Compound, Space group, Case, Method, Remark, Cell volume per atom [Å3/atom], expt.
tetragonal intermetallic Nb8Ag, "I4/mmm, #139", -, PET-OMat-S (machine-learned potential), -, 18.3, -
monoclinic intermetallic NbVCo10, "C2/m, #12", -, r2SCAN, doubtful, 11.4, -
ZnN6, C2, +2% uniaxial strain along [100], r²SCAN+rVV10, -, 13.6, -
tetragonal barium gold indium germanide (BaAuInGe2), "I-4m2, #119", -, PET-OMat-S (machine-learned potential), -, 25.2, -
orthorhombic titanium tantalum cobalt silicide (TiTaCo2Si2), "Amm2, #38", -, rVV10, -, 13.4, -
cubic intermetallic CoNi, "Pm-3m, #221", -, HISS, -, 11.4, -
orthorhombic intermetallic IrNi, "Pmmn, #59", -, r2SCAN, -, 12.5, -
orthorhombic barium oxide (BaO2), "Immm, #71", -, HSE06, -, 18.3, BaO2 (I4/mmm): volume 16.33 Å³/atom (diffraction)